{"compound": "TaNbW10", "space_group": "P-1, no. 2", "method": "r2SCAN", "lattice constant a [Å]": 5.289, "lattice constant b [Å]": 6.364, "lattice constant c [Å]": 6.949, "density [g/cm³]": 18.05, "mean distance to the nearest neighbour [Å]": 2.742}
{"compound": "DyFe2O6", "space_group": "P-31m, no. 162", "method": "HSE06", "theoretical band gap [eV]": 0.00}
{"compound": "HfZr2MoN4", "space_group": "P-6m2, no. 187", "method": "PBEsol", "resistivity at 300 K [μΩ cm]": 128.6}
{"compound": "MgPbSn2Te4", "space_group": "P2/m, no. 10", "method": "PET-OMAD-S (machine-learned potential)", "remark": "without LO-TO splitting", "highest zone-center phonon [cm-1]": 167}
{"compound": "HfZn3", "space_group": "Pm-3m, no. 221", "method": "LDA", "theoretical band gap [eV]": 0.00}
{"compound": "MgB2C2", "space_group": "Pnnm, no. 58", "system": "at a pressure of 5 GPa", "method": "PBEsol", "volume [Å³/atom]": 8.8}
{"compound": "Ti3AuN", "space_group": "Pm-3m", "method": "r2SCAN+D3(BJ)-ATM", "volume [Å³/atom]": 13.8}
{"compound": "CrPd3", "space_group": "Pm-3m, no. 221", "system": "constrained to the CrRh3 lattice", "method": "r2SCAN-L", "magnetic moment [μB/atom]": 0.70}
{"compound": "LuCaPO", "space_group": "R-3m, no. 166", "method": "PBEsol+D3(BJ)", "theoretical smallest direct gap [eV]": 1.866}
{"compound": "Zr4CSb2P", "space_group": "P-3m1", "method": "HSE06", "formation energy [eV/atom]": -1.06}
{"compound": "CrCl3", "space_group": "R-3c", "system": "on the lattice of MoCl3", "method": "LDA", "largest spin moment on one atom [μB]": 2.649, "measured": "unstrained CrCl3 (hexagonal): ordered moment 2.7 μB (for Cr, neutron diffraction)"}
{"compound": "HfZrPt4Ni2", "space_group": "I4/mmm", "method": "LAK", "density of states within about 0.4 eV of the Fermi level [states/eV per atom]": 0.286}
{"compound": "BeMn2O3", "space_group": "Imm2, no. 44", "method": "PBEsol", "remark": "not the ground state", "largest spin moment on one atom [μB]": 4.065}
{"compound": "α-V2O5", "system": "+1.5% isotropic strain within the (100) plane", "method": "HSE06", "theoretical smallest direct gap [eV]": 3.816, "measured": "unstrained V2O5 (Pmmn): smallest direct gap 2.3 eV (powder, diffuse reflectance)"}
{"compound": "V4CrFe", "space_group": "P4/mmm, no. 123", "method": "PET-OMat-S (machine-learned potential)", "shear modulus (Hill average) [GPa]": 63.58, "Young's modulus (Hill average) [GPa]": 172.4, "elastic constant C11 [GPa]": 320.3, "elastic constant C12 [GPa]": 148.5, "elastic constant C13 [GPa]": 134.0, "elastic constant C33 [GPa]": 325.6}
{"compound": "Zr3SSe5", "space_group": "P3m1, no. 156", "system": "+2% isotropic strain within the (0001) plane", "method": "DSH", "theoretical band gap [eV]": 1.27}
{"compound": "In4Al3As2P5", "space_group": "R3m, no. 160", "method": "r2SCAN", "density [g/cm³]": 4.150, "mean distance to the nearest neighbour [Å]": 2.471, "lattice constant a [Å]": 4.083, "lattice constant c [Å]": 70.27, "mean distance from the P site to its 4 nearest neighbours [Å]": 2.494}
{"compound": "SrCaY4Ag4Au2", "space_group": "Imm2", "method": "r2SCAN", "density [g/cm³]": 7.385, "mean distance to the nearest neighbour [Å]": 3.091, "lattice constant a [Å]": 5.150, "lattice constant b [Å]": 5.158, "lattice constant c [Å]": 22.15, "mean distance from Ca to its 14 nearest neighbours [Å]": 3.475}
{"compound": "Li2BiSbS4", "space_group": "P2/m", "method": "SevenNet-0 (machine-learned potential)", "bulk modulus [GPa]": 41}
{"compound": "CaTe", "space_group": "P6_3/mmc, no. 194", "system": "+1.5% [1-100] uniaxial strain", "method": "r2SCAN", "mean transverse strain [%]": -0.365}
{"compound": "CuHg2GaTe4", "space_group": "Cm, no. 8", "method": "HISS", "theoretical smallest direct gap [eV]": 0.523, "hole mass (harmonic mean over directions) [m_e]": 0.176}
{"compound": "InGaAs2O8", "space_group": "P-1", "method": "r2SCAN", "remark": "without LO-TO splitting", "highest zone-center phonon [cm-1]": 799}
{"compound": "B2 MnPd", "system": "-2.4% isotropic strain within the (001) plane", "method": "PBEsol+DMFT", "remark": "not the ground state", "theoretical band gap [eV]": 0.00, "measured": "unstrained MnPd (P4/mmm): band gap 0 eV (metallic, no gap)"}
{"compound": "NaBiTi2O6", "space_group": "R3", "method": "PBEsol", "remark": "without LO-TO splitting", "highest zone-center phonon [cm-1]": 799}
{"compound": "TlGa3Al2As6", "space_group": "P3m1", "method": "SevenNet-0 (machine-learned potential)", "elastic constant C44 [GPa]": 19.14, "Poisson's ratio (Hill average)": 0.326, "longitudinal speed of sound in a polycrystal [km/s]": 4.109, "transverse speed of sound in a polycrystal [km/s]": 2.087, "elastic Debye temperature [K]": 237.7}
{"compound": "LaZr2Ni", "space_group": "P4/mmm", "method": "PBEsol", "density of states within about 0.2 eV of the Fermi level [states/eV per atom]": 1.175, "mean Fermi velocity [10⁵ m/s]": 2.668, "shear modulus (Hill average) [GPa]": 29.65, "Young's modulus (Hill average) [GPa]": 79.04, "elastic constant C11 [GPa]": 130.9, "elastic constant C12 [GPa]": 64.92}
{"compound": "Ba2Mg3In", "space_group": "R-3m, no. 166", "method": "PBEsol", "formation energy [eV/atom]": -0.23}
{"compound": "Ag2InGaO4", "space_group": "R-3m, no. 166", "system": "(2+2) SL", "method": "LDA", "remark": "doubtful: it includes the strain energy of another functional's geometry", "formation energy [eV/atom]": -1.28}
{"compound": "TiRh3", "space_group": "P6_3/mmc, no. 194", "method": "r2SCAN+SOC", "formation energy [eV/atom]": -0.65}
{"compound": "Ge2Se3", "space_group": "R-3m, no. 166", "method": "vdW-DF-cx", "remark": "doubtful: it includes the strain energy of another functional's geometry", "formation energy [eV/atom]": -0.24}
{"compound": "KBiO2", "space_group": "C2/c, no. 15", "system": "+3% isotropic strain within the (010) plane", "method": "PBEsol", "lowest optical phonon at the zone centre (negative if imaginary) [cm⁻¹]": 67.08, "mean electronic relative permittivity": 4.362, "long-wavelength refractive index (mean over directions)": 2.088}
{"compound": "Ba2MnTeO6", "space_group": "Fm-3m, no. 225", "system": "+0.75% isotropic strain within the (001) plane", "method": "r2SCAN+rVV10", "remark": "not the ground state", "largest spin moment on one atom [μB]": 4.361, "measured": "unstrained Ba2MnTeO6 (Fm-3m): ordered moment 4.34 μB (for Mn, 2.1 K, neutron powder diffraction)"}